First-principles data

Ba2IrSiO6 in Fm-3m by r2SCAN → formation enthalpy -2.3 eV atom⁻¹
Mg2HgTe3 in Imm2 by r2SCAN → formation enthalpy -0.8 eV atom⁻¹
Mn3Al5 in I4/mmm by r2SCAN → formation enthalpy -0.3 eV atom⁻¹
zinc azide in No. 14 by r2SCAN+rVV10 → formation enthalpy 0.4 eV atom⁻¹ [experiment: Zn(N3)2 (phase not stated): formation enthalpy 0.315 eV/atom]
Cu2GaBS4 in I-4 by r2SCANh → formation enthalpy -0.6 eV atom⁻¹
ordered Hg<sub>0.2</sub>Cd<sub>0.8</sub>S in No. 82 by r2SCAN → formation enthalpy -0.7 eV atom⁻¹
Ga<sub>2</sub>RuY in No. 62 by PBEsol → formation enthalpy -0.6 eV atom⁻¹
LiNO3 in R-3c by r2SCANh → formation enthalpy -1.0 eV atom⁻¹ [experiment: formation enthalpy -482.9 kJ/mol (298.15 K, National Bureau of Standards evaluation of thermochemical measurements)]